First-principles data

Task: estimate the HSE06 result for PtS in P42/m.
Answer: heat of formation -0.59 eV per atom
As measured, PtS (P42/mmc) has a formation enthalpy of -19.86 kcal/mol (298 K).

Task: estimate the AM05 result for Cu2SnS3 in Cmc21 (remark: doubtful: it includes the strain energy of another functional's geometry).
Answer: heat of formation -0.25 eV per atom
Experiment gives Cu2SnS3 (Cc) a formation enthalpy of -263.8 kJ/mol (powder, measured enthalpy of 2CuS + SnS reaction).

Task: estimate the r²SCAN result for Zr3NbTi2Ge4 in No. 38.
Answer: heat of formation -0.78 eV per atom

Task: estimate the GGA-PBEsol result for Pd6Ni2AgSn3 in No. 12.
Answer: heat of formation -0.39 eV per atom

Q: What does optPBE-vdW give for V8Ir in No. 139 (remark: doubtful: it includes the strain energy of another functional's geometry)?
A: The heat of formation is -0.23 eV per atom.

Task: estimate the LDA result for W2S2SeTe in Cm (remark: doubtful: it includes the strain energy of another functional's geometry).
Answer: heat of formation -0.68 eV per atom

Q: What does PET-OMat-S (machine-learned potential) give for Pd2Cu7Al3 in No. 44?
A: The heat of formation is -0.33 eV per atom.

Task: estimate the HSE06 result for CdZn4S5 in No. 44.
Answer: heat of formation -0.93 eV per atom

Task: estimate the HSE06 result for RuIr2Co in No. 8 (remark: doubtful: it includes the strain energy of another functional's geometry).
Answer: heat of formation -0.01 eV per atom

Task: estimate the PET-OMat-S (machine-learned potential) result for CrRu5 in No. 8.
Answer: heat of formation 0.02 eV per atom

Q: What does PET-OMAD-S (machine-learned potential) give for Ca2Nb4Ir3Pt in Amm2?
A: The heat of formation is -0.37 eV per atom.

Q: What does BEEF-vdW give for Ta2Ni4AlGe5 in No. 139?
A: The heat of formation is -0.08 eV per atom.